DFT results

formula; space group; case; method; remark; result; experiment
Ba3Sn2O7; Cmmm; -2.4% biaxial strain in the (100) plane; PBEsol; -; "strain energy per atom 8.610 meV per atom; direction-averaged in-plane stress σ_ip (positive for tension) -3.704 GPa"; -
HfTiMoPd; P4mm; -; GAM; without LO-TO splitting; top zone-centre optical mode 279 cm^-1; -
Ga2CdS2Se2; P1, no. 1; -; r2SCAN; -; average volume per atom 24 Å³/atom; -
GaIn2P3; P-4m2, no. 115; -; r2SCAN0; -; calculated direct band gap 2.509 eV; -
CsCl-type SrTe; Pm-3m; at 2 GPa; rMGGAC; -; calculated energy band gap 1.1 eV; SrTe (Fm-3m) at ambient pressure: smallest direct gap = 3.6 eV (optical spectroscopy)
C12O12Ru4S4; I-43m, no. 217; at 1.5 GPa; GW (G0W0 from PBE); -; calculated energy band gap 4.2 eV; -
LaAgO3; Ama2; -; PBEsol; -; average volume per atom 15 Å³/atom; -
Ge2H6O2Te; Cmcm, no. 63; -; rVV10; -; average volume per atom 14 Å³/atom; -
RuCrMo2N4; P-3m1, no. 164; -; BLYP; -; density of states within about 0.2 eV of the Fermi energy 0.797 states/eV per atom; -
Li7Nb; Fm-3m, no. 225; -; HISS; doubtful: a missing or small moment may come from starting with too little spin, or none; density of states within about 0.2 eV of the Fermi energy 0.930 states/eV per atom; -
HfZrW2C4; P2/m; -; PBEsol; -; average volume per atom 11 Å³/atom; -
GaAu2Mg; Fm-3m, no. 225; -; GW (G0W0 from PBEsol); -; "density of states within about 0.2 eV of the Fermi energy 0.262 states/eV per atom; mean Fermi speed 12.28 10⁵ m/s"; -
TiMnCrO6; P312; -; PBEsol; not the ground state; average volume per atom 9 Å³/atom; -
PtCo3Fe2; P-3m1, no. 164; uniaxially strained by +2.4% along [0001]; PBEsol; -; "density of states within about 0.2 eV of the Fermi energy 0.817 states/eV per atom; spin polarization ratio near the Fermi energy -53.53 %; largest local magnetic moment (spin contribution) 2.658 Bohr magnetons; strain energy per atom 7.226 meV per atom; stress along the uniaxial loading direction (positive for tension) 8.304 GPa"; -
Ba2VInAl2S8; P-42m; -; r2SCAN+rVV10; -; formation energy per atom -1.6 eV atom⁻¹; -
AgRbCs2F6; Fm-3m, no. 225; -; r2SCAN; doubtful: a missing or small moment may come from starting with too little spin, or none; calculated energy band gap 0.0 eV; -
ScTiBr6; R-3, no. 148; -; PET-OMat-S (machine-learned potential); -; average volume per atom 29 Å³/atom; -
Zn2AgZr; Fm-3m, no. 225; -; PET-OMat-S (machine-learned potential); -; formation energy per atom -0.2 eV atom⁻¹; -
Li7Cu; C2/m; -; PET-OMat-S (machine-learned potential); -; bulk elastic modulus 17 GPa; -
Pb2Si11C; Imm2, no. 44; -; PBEsol; -; average volume per atom 21 Å³/atom; -
RuY; Pm-3m, no. 221; uniaxially strained by -0.75% along [111]; AM05; -; "density of states within about 0.2 eV of the Fermi energy 0.915 states/eV per atom; mean Fermi speed 5.325 10⁵ m/s; strain energy per atom 0.312 meV per atom; stress along the uniaxial loading direction (positive for tension) -0.731 GPa"; -
SrPdSb3; I4mm; -; r2SCAN+rVV10+SOC; -; average volume per atom 27 Å³/atom; -
MgAg2MoSe4; I-4; -; PBEsol; not the ground state; average volume per atom 25 Å³/atom; -
BaO6Br2; C2/c, no. 15; -; r2SCAN; doubtful: two programs disagree under PBEsol; electron effective mass 1.50 mₑ; -